{"formula": "Ti₂Ga₂Al", "sg": "P4/m", "xc": "r2SCAN+rVV10", "magnetic moment [μB/atom]": 0.00}
{"formula": "HfZr15O32", "sg": "P1", "xc": "r2SCAN meta-GGA", "volume per atom [Å^3/atom]": 11.8}
{"formula": "Si₂BSb(101) surface", "sg": "I4̄2d", "case": "same orientation, cut at a different position", "xc": "r2SCAN meta-GGA", "work function Φ [eV]": 4.62}
{"formula": "K₃GeTe₃", "sg": "C2/c", "xc": "r2SCAN+rVV10", "D_calc [g cm⁻³]": 3.69, "decomposition energy ΔEd (compound minus competing phases) [meV/atom]": -47, "atomisation energy per atom [eV per atom]": 2.99}
{"formula": "MnNi7", "sg": "Fm-3m", "xc": "DFT (PBEsol)", "highest magnetic moment on any atom [μB]": 3.04, "magnetization [T]": 1.03, "absolute value of the spin polarization at EF [%]": 64, "lowest energy among non-FM spin configurations, referenced to FM [meV per magnetic atom]": 28}
{"formula": "Co3Sn7", "sg": "Im-3m", "xc": "r2SCAN meta-GGA", "K0 [GPa]": 104}
{"formula": "Ca4In2O", "sg": "I41/amd", "xc": "r2SCAN+rVV10", "shear modulus G [GPa]": 40, "E [GPa]": 94}
{"formula": "Zn2As2O7", "sg": "C2/c", "xc": "r2SCAN+rVV10", "formation energy from the elements [eV per atom]": -1.52}
{"formula": "LaMoO₄", "sg": "C2/c", "xc": "r2SCAN+U", "remark": "without LO-TO splitting", "top zone-centre optical mode [cm⁻¹]": 786}
{"formula": "La3MoO6", "sg": "R-3", "case": "(01-12) surface, on: anion", "xc": "r2SCAN+U", "E_ads(H) on an anion [eV]": -0.60}
{"formula": "Er₂CoGe₆", "sg": "Cmce", "xc": "r2SCAN+rVV10", "weighted surface energy γ̄ (Wulff shape) [J/m²]": 1.51, "relative area of the most exposed facet family in the Wulff construction [%]": 23, "Wulff shape flatness": 1.05, "elongation of the Wulff polyhedron": 1.03, "Wadell sphericity of the Wulff polyhedron": 0.95, "E_f of a 5 nm nanoparticle [eV per atom]": -0.337}
{"formula": "Pd₆Se(010) surface", "sg": "Pnma", "xc": "r2SCAN meta-GGA", "work function Φ [eV]": 4.81}
{"formula": "TaZnAl", "sg": "Amm2", "xc": "r2SCAN meta-GGA", "K0 [GPa]": 168}
{"formula": "Ti2Sn3O10", "sg": "Cmm2", "xc": "r2SCAN+rVV10", "D_calc [g cm⁻³]": 5.97, "decomposition energy ΔEd (compound minus competing phases) [meV/atom]": 30, "atomisation energy per atom [eV per atom]": 5.74}
{"formula": "Cu3Au-type ScIr₃", "xc": "r2SCAN meta-GGA", "minimum swap energy ΔE_swap over pairs of unlike atoms [eV]": 1.49}
{"formula": "CaB₂C₂", "sg": "I4/mcm", "xc": "HSE06 hybrid DFT", "theoretical Eg [eV]": 0.99}
{"formula": "monoclinic diarsenic triselenide(010) surface", "xc": "RPBE", "ΔE_H (RPBE) [eV]": 0.93}
{"formula": "Ag₂HgGeTeSe₃", "sg": "P1", "xc": "r2SCAN meta-GGA", "magnetic moment [μB/atom]": 0.00}
{"formula": "CeIr₂B(213̄0) surface", "sg": "P6₂22", "xc": "r2SCAN meta-GGA", "E_surf [J/m²]": 1.70}
{"formula": "samarium orthoniobate", "sg": "C2/c", "xc": "HSE06 hybrid DFT", "remark": "4f levels left out", "theoretical Eg [eV]": 5.25, "measured": "band gap = 4.95 eV (monoclinic fergusonite, powder, UV-vis diffuse reflectance)"}
{"formula": "Nb₂IrB₂(221) surface", "sg": "Pnnm", "xc": "r2SCAN meta-GGA", "work function Φ [eV]": 4.42}
{"formula": "Sr₃AlSb₃(001) surface", "sg": "Cmce", "xc": "the study of adsorption in HSE06+D4 (starting from r2SCAN+rVV10's structures)", "HSE06-D4 Ead of S [eV]": -1.28}
{"formula": "layered perovskite SRO214", "sg": "I4/mmm", "xc": "DFT (PBEsol)", "D_calc [g cm⁻³]": 6.07, "decomposition energy ΔEd (compound minus competing phases) [meV/atom]": -26, "DOS(EF) [per eV per atom]": 0.49, "measured": "density = 5.911 g/cm³ (K2NiF4 type)"}
{"formula": "LaNi", "sg": "Cmcm", "case": "treated as non-magnetic", "xc": "r2SCAN meta-GGA", "volume per atom [Å^3/atom]": 22.7}